DFT-PBEsol run on SiGe₂N₄ (#11) finished: volume = 11.9 Å3/atom
DFT (r2SCAN) run on CdIn₂Se₃S (#1) finished: volume = 28.6 Å3/atom
DFT-PBEsol run on aluminium phosphate (AlPO₄) (#4) finished: volume = 15.8 Å3/atom [measured: AlPO4 (P3121): volume = 12.89 Å³/atom (diffraction)]
PET-OMAD-S (machine-learned potential) run on Ba2Sb (I4/mmm) finished: volume = 41.2 Å3/atom
DFT (r2SCAN) run on ordered Zr₀.₅Ti₀.₅Si (#31) finished: volume = 16.2 Å3/atom
MACE-MPA-0 (machine-learned potential) run on IrRhPt₂O₈ (#47) finished: volume = 11.2 Å3/atom
DFT (r2SCAN) run on ordered Mg₀.₂₅Zn₀.₇₅O (#221) finished: volume = 9.6 Å3/atom
DFT-PBEsol run on YAl₄N₅ (#12) finished: volume = 9.7 Å3/atom
PET-OMat-S (machine-learned potential) run on Sr₂Ca₂Bi₂O (#44) finished: volume = 30.1 Å3/atom
DFT-PBE run on scheelite-type PWO finished: volume = 15.8 Å3/atom [measured: volume = 14.91 Å³/atom (1 K, diffraction)]
DFT-PBEsol run on NbBSi2 (R3m) finished: volume = 13.6 Å3/atom
DFT-PBEsol run on RuRh₅ (#12) finished: volume = 13.5 Å3/atom
r²SCAN+D3(BJ) run on InGaSeTe (R3m) finished: volume = 29.9 Å3/atom
PET-OMAD-S+D3(BJ) (machine-learned potential) run on GaAlO₃ (#160) (remark: doubtful: it relaxed to a cell whose proportions differ from the given one's by over 8%) finished: volume = 9.7 Å3/atom
PET-OMat-S (machine-learned potential) run on Li2AgCl3 (Immm) finished: volume = 19.1 Å3/atom
DFT-PBE run on LiNbO3-type zinc metatitanate finished: volume = 10.6 Å3/atom
DFT-PBEsol run on SnGeSi₄O₁₂ (#21) finished: volume = 15.4 Å3/atom
DFT-PBE run on ordered Sn₀.₇₅Si₀.₂₅ (#115) finished: volume = 31.9 Å3/atom
DFT-PBEsol run on MgCuAl₂ (#63) finished: volume = 16.2 Å3/atom [measured: volume = 16.55 Å³/atom (diffraction)]
DFT (r2SCAN) run on Zn2CdSb2P4 (P-42m) finished: volume = 24.4 Å3/atom
DFT (r2SCAN) run on Be₃PAs (#25) finished: volume = 13.9 Å3/atom
r²SCAN+D3(BJ) run on InGaS₃ (#161) finished: volume = 19.9 Å3/atom
DFT-PBE run on KInTe₂ (#140) finished: volume = 35.9 Å3/atom [measured: volume = 33.78 Å³/atom (296 K, diffraction)]
rev-vdW-DF2 run on HfTaSe₄ (#10) finished: volume = 23.4 Å3/atom
MACE-MPA-0 (machine-learned potential) run on Ti2CrN3 (P-3m1) finished: volume = 9.1 Å3/atom
optB88-vdW run on BaSnPCl (R3m) finished: volume = 32.3 Å3/atom
SevenNet-l3i5 (machine-learned potential) run on TiCuAl₄ (#38) finished: volume = 15.2 Å3/atom
DFT (r2SCAN) run on KTO (KTaO₃) (#221) finished: volume = 12.8 Å3/atom [measured: volume = 12.69 Å³/atom (298 K, diffraction)]
SevenNet-l3i5 (machine-learned potential) run on ordered Mg₀.₂Cd₀.₄Zn₀.₄Te (#44) finished: volume = 33.2 Å3/atom
DFT (LDA) run on LuNi2B2C (Fmmm) finished: volume = 10.0 Å3/atom
DFT-PBE run on FePt₂Ni (#12) finished: volume = 13.7 Å3/atom
SevenNet-l3i5 (machine-learned potential) run on ordered HfGe₁.₅Si₀.₅N₄ (#166) finished: volume = 11.2 Å3/atom